[SevenNet-0 (machine-learned potential)] K3LaI6 (Fm-3m): volume = 54.5 Å³/atom
[r2SCAN] Ge2 Hf1 Si2 Ti3 (Pm): volume = 16.0 Å³/atom
[GFN1-xTB (tight binding)] Mo1 S1 Se1 (P63mc) (remark: doubtful: it relaxed to a cell whose proportions differ from the given one's by over 8%): volume = 18.9 Å³/atom
[LDA] Cd1 Cl1 Ge1 P1 (P3m1): volume = 20.5 Å³/atom
[SevenNet-0+D3(BJ) (machine-learned potential)] LiBiO2 (I41/amd): volume = 13.0 Å³/atom; vs experiment: LiBiO2 (Ibam): volume = 14.51 Å³/atom (diffraction)
[PBE] tungsten mononitride (P63/mmc), at 8 GPa: volume = 10.0 Å³/atom; vs experiment: WN (P-6m2) at ambient pressure: volume = 10.23 Å³/atom (diffraction)
[PET-OMat-S (machine-learned potential)] Co3Ag3Sn2 (Pmm2): volume = 16.3 Å³/atom
[r2SCAN] wurtzite SiGe, +2.4% biaxial strain in the (0001) plane: volume = 22.2 Å³/atom
[MACE-MPA-0 (machine-learned potential)] C1 Ce1 Mo2 Si2 (P4/mmm), +1.5% biaxial strain in the (110) plane: volume = 16.5 Å³/atom
[PBE] Au2 Cd1 Sn1 (F-43m): volume = 21.3 Å³/atom
[PBEsol] Ge4 Si3 Sn3 (Cm), -3% biaxial strain in the (001) plane: volume = 24.1 Å³/atom
[PBEsol] O8 Ru3 W1 (R-3), +1.6% biaxial strain in the (0001) plane: volume = 9.7 Å³/atom
[PET-OMAD-S (machine-learned potential)] NaCl-type cesium fluoride: volume = 26.3 Å³/atom; vs experiment: volume = 27.11 Å³/atom (diffraction)
[PET-OMAD-S (machine-learned potential)] Al4 As1 Ga4 P7 (P3m1): volume = 20.6 Å³/atom
[r2SCAN+SOC] RbBiO2 (R-3m): volume = 18.6 Å³/atom
[MACE-MPA-0 (machine-learned potential)] BaZnOS (Cmcm), -3% uniaxial strain along [100]: volume = 20.0 Å³/atom; vs experiment: unstrained BaZnOS (Cmcm): volume = 19.47 Å³/atom (240 K, diffraction)
[PBEsol] Co5Pd2 (C2/m), +1.5% biaxial strain in the (100) plane: volume = 11.9 Å³/atom
[r2SCAN] HfZr2TiN4 (Pmm2), +1% biaxial strain in the (001) plane: volume = 11.5 Å³/atom
[SevenNet-l3i5 (machine-learned potential)] Al1 Ga1 N2 (Pmn21): volume = 11.2 Å³/atom
[PBE] AuNiIn8 (C222): volume = 24.4 Å³/atom
[PET-OMat-S (machine-learned potential)] Ba2 O6 Pb1 Zr1 (Fm-3m), -1.5% biaxial strain in the (111) plane: volume = 15.5 Å³/atom
[Stillinger-Weber (force field)] Cd1 S2 Zn1 (P3m1), +1.2% biaxial strain in the (10-10) plane: volume = 22.5 Å³/atom
[PET-OMAD-S (machine-learned potential)] Al3CuS3Te2 (P-62m): volume = 27.2 Å³/atom
[PET-OMAD-S (machine-learned potential)] Hg2SSe (R-3m): volume = 21.5 Å³/atom